1. orthorhombic barium metatitanate, -1.6% biaxial strain in the (001) plane: PBE volume 13.2 Å^3/atom [expt.: unstrained BaTiO3 (Amm2): volume 12.85 Å³/atom (diffraction)]
2. 2H-gallium(III) antimonide: BLYP (remark: without LO-TO splitting) highest optical phonon frequency at Γ 197 cm⁻¹ [expt.: GaSb (F-43m): highest zone-centre phonon 226 cm⁻¹ (by Raman scattering, on a bulk sample)]